Computed values

CAM-B3LYP gives rhombohedral MgTe (No. 166) (-3% uniaxial strain along [11-20]) a calculated band gap of 5.4 eV. As measured, unstrained MgTe (phase not stated) has a band gap of 3.49 eV.
HISS gives tetragonal NbMo2Cu (No. 123) a calculated band gap of 0.0 eV.
rVV10 predicts that orthorhombic P2S3 (No. 62) has a calculated band gap of 0.8 eV.
HSE06 hybrid DFT predicts that trigonal BeCd2Hg3Te6 (No. 156) has a calculated band gap of 0.7 eV.
optB88-vdW gives Sr2ScBiO6 (R-3) a calculated band gap of 1.9 eV.
MS1 gives monoclinic AlGa3S4Te2 (No. 8) a calculated band gap of 2.5 eV.
HSE06 hybrid DFT gives orthorhombic MgSc2O4 (No. 63) a calculated band gap of 4.6 eV.
HSE06 hybrid DFT gives monoclinic LuPd2Au (No. 12) a calculated band gap of 0.0 eV.
DD-PBE0+SOC gives rhombohedral MgZnSe2 (No. 160) a calculated band gap of 2.8 eV.
HSE06 hybrid DFT predicts that tetragonal Gd2AsN (No. 123) has a calculated band gap of 0.0 eV.
HSE06+D3(BJ) predicts that In3GaSe3S (Cm) (+1.5% uniaxial strain along [001]) has a calculated band gap of 1.2 eV.
HSE06 hybrid DFT predicts that rhombohedral ScInAl2N4 (No. 166) (-3.6% biaxial strain in the (0001) plane, other dimensions held) has a calculated band gap of 2.4 eV.
HSE12s gives rhombohedral Ga3Al2N2As3 (No. 160) a calculated band gap of 0.0 eV.
HSE06+D3(BJ) predicts that 1T-TiS2 has a calculated band gap of 0.4 eV. In the lab, it shows a band gap of 0.2 eV (approximate, degenerate semiconductor).
TASK gives InAl7N8 (P3m1) a calculated band gap of 2.3 eV.
rev-vdW-DF2 predicts that Mg6Ga2N (Fm-3m) has a calculated band gap of 0.0 eV.
BEEF-vdW predicts that HfMo5 (P4/mmm) has a calculated band gap of 0.0 eV.
HSE06 hybrid DFT gives half-Heusler ScPtSb (No. 216) a calculated band gap of 1.0 eV.
RS-DDH gives monoclinic AgAu2TeSe3I (No. 8) (+3% uniaxial strain along [001]) a calculated band gap of 1.4 eV.
r2SCAN meta-GGA gives orthorhombic Cd2ZnSTe2 (No. 44) a calculated band gap of 1.0 eV.
OFR2 predicts that orthorhombic Y2NiZnSi2 (No. 25) has a calculated band gap of 0.0 eV.
GLLB-SC gives MgGeN2 (P3m1) (-3% uniaxial strain along [0001], other dimensions held) a calculated band gap of 1.4 eV. As measured, MgGeN2 (Pna21) has a band gap of 4.28 eV (film, optical transmittance).
r2SCAN meta-GGA gives tetragonal InAl2P2As (No. 119) a calculated band gap of 1.8 eV.
HSE03 predicts that orthorhombic Nb2Ti2CN2 (No. 44) has a calculated band gap of 0.0 eV.
GGA-PBEsol gives tetragonal ScGaAlN3 (No. 107) (+4.5% biaxial strain in the (110) plane) a calculated band gap of 0.7 eV.
r2SCAN meta-GGA predicts that monoclinic Pb3Sn3Se2Te4 (No. 12) (+1.5% biaxial strain in the (010) plane) has a calculated band gap of 0.3 eV.
HSE06 hybrid DFT predicts that hexagonal CoNiP (P-62m) has a calculated band gap of 0.0 eV.
SCAN+rVV10 gives trigonal InGaAlN3 (No. 156) (-2% biaxial strain in the (11-20) plane) a calculated band gap of 1.2 eV.
DFT-LDA predicts that tetragonal Ca3Sc2O6 (No. 139) (on the lattice of Ca3Al2O6) has a calculated band gap of 2.8 eV.
r2SCAN meta-GGA gives monoclinic Ba2N2F (No. 15) a calculated band gap of 0.0 eV.
DFT-LDA predicts that trigonal Ni2CuAl3 (No. 164) has a calculated band gap of 0.0 eV.
HSEsol+SOC gives hexagonal BaLiSn (No. 194) a calculated band gap of 0.0 eV.